DFT-r2SCAN predicts that the Sb_{Mg} defect in B3 MgSe (1 in 27) has a substitution energy of 4.96 eV.
PET-OMat-S (machine-learned potential) gives MnPdPt₄ in C2/m (remark: not the ground state) a K_0 of 146 GPa.
r²SCAN+rVV10 gives As substituting for Zn in Cu2ZnSnS4 in I-4 (1 in 4) a substitution energy of 3.80 eV.
DFT (LDA) gives a (010)-oriented surface of Pt₄Pd₃ in Immm (7.8 Å film) a work function Φ of 5.68 eV.
r²SCAN+D3(BJ) predicts that epsilon-InSe in P-6m2 has a theoretical width of the largest electronic gap close to E_F of 0.824 eV and a theoretical E_gap (HOMO-LUMO) of 0.824 eV. As measured, it has a band gap of 1.31 eV (4 K, near-band-edge photoluminescence peak).
r²SCAN+rVV10 predicts that ScHfNi in Pnma has a volume per atom of 18.3 Å³ per atom.
DFT-HSE06 gives the Sn_{As} defect (9-fold site) in SrRh₆As₄ in P6̄m2 (1 in 12) a substitution energy of 0.52 eV.
sX-LDA predicts that a (101̄0)-oriented surface of Ca₃STe₂ in P6₃/mmc (3.7 Å film) has an ionization potential (IP) of 4.10 eV.
PBEsol+D3 gives the Sb_{Se} defect (next to 4 Mg) in Mg₃Zn₄S₅Se₂ in R3m (1 in 6) (remark: doubtful: the moment doesn't fit the electron count, so bands are partly filled on this k-mesh) a total spin magnetic moment of the cell of 0.784 μB and a largest single-site spin moment (m_max) of 0.417 μB.
DFT-HSE06 gives a (101)-oriented surface of Ti₃FeRh₂ in P4/mmm (11.2 Å film) a work function Φ of 3.40 eV.
rev-vdW-DF2 predicts that the Sb_{Sn} defect (site 2 of 4) in TaSn₄S₆Se₄ in P3m1 (1 in 12) has a density of states within about 0.4 eV of the Fermi energy of 0.228 states/eV per atom.
HSE12s gives a (010)-oriented surface of Mg₆S₅Se in C2/m (16.6 Å film) a theoretical energy band gap of 2.65 eV.
DFT-r2SCAN predicts that a (100)-oriented surface of ScNbPt₂Sn₂ in Pmn2₁ (8.8 Å film) has an ionization potential (IP) of 4.21 eV.
HSEsol gives a (112̄0)-oriented surface of BaCa₂Br₆ in P3̄1m (3.7 Å film) a theoretical smallest valence-to-conduction band gap at the same k-point of 5.294 eV.
PET-OMat-S (machine-learned potential) gives the Teᵢ⁰ defect in CsTe₄ in P2₁/c (40-atom cell, Cs-rich) a formation enthalpy of 1.37 eV.
DFT (LDA) predicts that the V_{B}⁰ defect in B₂AsP in P4̄m2 (32-atom cell, from the pure elements) (remark: doubtful: it includes the strain energy of another functional's geometry) has a formation enthalpy of 3.05 eV.
DFT-HSE06 predicts that a (010)-oriented surface of LiSbS in P2₁/m (6.5 Å film) (remark: doubtful: the cells may differ in a second way, such as a distortion that only some of them made, so their differences needn't come from the stated change) has a surface energy σ of 0.54 J/m².
DFT-r2SCAN predicts that ordered PdSnTe₃.₅Se₀.₅ in P1 has a theoretical energy band gap of 0.00 eV.
DFT-r2SCAN gives a (010)-oriented film of Ca₂MnO₄ (about 14 Å thick (on the ordered crystal's own axes), with Mg for the outermost Ca) an electron affinity of 4.77 eV.
DFT-HSE06 gives the P_{As} defect in Rb₄PtAs₂ in R3̄m (1 in 8) a density of states within about 0.4 eV of the Fermi energy of 0.637 states/eV per atom.
DFT-PBEsol gives a (100)-oriented surface of SrCo₂Ga₂ in I4/mmm (4.1 Å film) a magnetic moment of 0.36 μB/atom.
DFT (LDA) predicts that the Sb_{Si} defect (site 1 of 3) in ordered Ge₀.₇₅Si₀.₂₅ in P3 (5.56% Sb) has a theoretical E_gap (HOMO-LUMO) of 0.000 eV.
DFT-HSE06 gives a (100)-oriented surface of LaMnRuP₂ in I4̄m2 (8.0 Å film) (remark: doubtful) a work function Φ of 3.54 eV.
HSE12s predicts that Ru₄Cu₃Al₇ in P4/mmm has a density of states within about 0.4 eV of the Fermi energy of 0.224 states/eV per atom, a Hill-averaged shear modulus G_H of 102.9 GPa, an isotropic Young's modulus in the Voigt–Reuss–Hill (VRH) scheme of 257.3 GPa, a C11 of 310.6 GPa, a C12 of 121.1 GPa and a C13 of 109.7 GPa.
DFT (LDA) gives Co₆BSiGe in P6̄ a density of states within about 0.4 eV of the Fermi energy of 1.165 states/eV per atom, an electron spin polarization in an energy window around E_F of -32.46 %, a largest single-site spin moment (m_max) of 0.759 μB, a MAE (positive for easy axis) of -0.014 meV atom⁻¹, a magnetocrystalline anisotropy energy density (positive for an easy axis) of -0.227 MJ/m³ and a μ_orb of the most magnetic element of 0.032 μB.
SevenNet-0 (machine-learned potential) predicts that the Pd_{Ni} defect in CoPtNiAl₃ in P4/mmm (1 in 8) has a substitution energy of -0.43 eV.
DFT (LDA) predicts that the Pd_{Te}⁰ defect in PdGeTe in P2₁3 (24-atom cell, from the pure elements) (remark: doubtful: it includes the strain energy of another functional's geometry) has a formation enthalpy of 1.92 eV.
DFT-PBEsol gives a (101̄0)-oriented surface of Pd₆InBi₂ in P6̄2m (13.0 Å film) a surface energy σ of 1.07 J/m².
PET-MAD-S 1.6 (machine-learned potential) gives the Se_{N} defect (next to 1 In and 5 Sc) in Sc₂InN₃ in P4/mmm (1 in 24) a substitution energy of 2.50 eV.
WC predicts that the V_{Te}⁰ defect in a sheet of TeAsCl (36-atom cell) (remark: doubtful) has an ionization potential (IP) of 5.93 eV.
r²SCAN+SOC predicts that the (11-20) surface of ScAgGe in P-6m2 (4.3 Å film) has a density of states within about 0.2 eV of the Fermi energy of 0.610 states/eV per atom.
DFT-PBEsol gives orthorhombic LaMnO₃ (remark: doubtful: the moment doesn't fit the electron count, so bands are partly filled on this k-mesh) a largest single-site spin moment (m_max) of 3.253 μB. Experiment gives it an ordered moment of 3.7 μB (for Mn).